DFT results

DFT (LDA) predicts that orthorhombic HfTa4Mo (space group Amm2) has a DOS within ~0.2 eV of E_F of 1.334 states/eV per atom.

DFT-PBEsol gives Ge6SiC (space group P3m1) (-1.2% biaxial strain in the (0001) plane) an atomic volume of 19 Å³ per atom.

DFT-PBEsol predicts that tetragonal MgSc2Fe (space group P4/mmm) (-1% isotropic strain within the (001) plane) has a theoretical electronic band gap of 0.0 eV.

BEEF-vdW predicts that rhombohedral Co4Cu (space group R-3m) has a DOS within ~0.2 eV of E_F of 0.906 states/eV per atom, a spin polarization ratio near the Fermi energy of -67.45 % and a maximum local spin moment of 1.619 μ_B.

rigid-ion Morse (force field) predicts that trigonal BaCa2ZnSnSiO8 (space group P3) has an atomic volume of 14 Å³ per atom.

MACE-MPA-0 (machine-learned potential) gives rhombohedral ZnB2GeO6 (space group R-3) a bulk modulus B of 161 GPa.

DFT-PBEsol predicts that orthorhombic Ta4Pd3Pt (space group Fmm2) has a DOS within ~0.2 eV of E_F of 0.922 states/eV per atom.

AM05 predicts that KHCl2 (space group R-3m) (on the lattice of KHBr2) has a G_VRH of 2.36 GPa, a Young's modulus E in the Hill approximation of 5.70 GPa, a single-crystal elastic constant C11 of 5.88 GPa, a single-crystal elastic constant C12 of 1.40 GPa and a single-crystal elastic constant C13 of 0.63 GPa.

DD-RSH-CAM predicts that trigonal BaHfAs2O8 (space group P-3m1) has a theoretical electronic band gap of 7.9 eV.

SevenNet-l3i5 (machine-learned potential) predicts that TaAg5 (space group P4/mmm) has a bulk modulus B of 114 GPa.

DFT-HSE06 predicts that L12 TiPd3 (-1.2% isotropic strain within the (111) plane) (remark: without LO-TO splitting) has a highest-frequency Γ mode without LO–TO splitting of 237 cm^-1.

PBEsol0 gives cubic GeTe (space group Fm-3m) (at 4 GPa) (remark: doubtful) a theoretical electronic band gap of 0.8 eV. Experimentally, GeTe (distorted rock salt, R3m) at ambient pressure has a band gap of 0.6 eV.

DFT-r2SCAN gives TaRu5Si4 (space group P4/mmm) an atomic volume of 13 Å³ per atom.

DFT-HSE06 gives tetragonal Ag2ZnSnS4 (space group I-42m) an absorption edge at α = 10 μm⁻¹ of 2.588 eV, an optical reflectivity at a wavelength of 589 nm of 20.68 %, a real refractive index (589 nm) of 2.650, a 589 nm extinction coefficient of 0.203, a real refractive index (193 nm) of 2.375 and a 193 nm extinction coefficient of 1.306.

PBEsol+D3 predicts that hexagonal SrHOCl (space group P63mc) has a theoretical lowest direct bandgap of 4.984 eV.

DFT-r2SCAN predicts that Nb2V3Pt (space group Cmmm) has a DOS within ~0.2 eV of E_F of 0.826 states/eV per atom.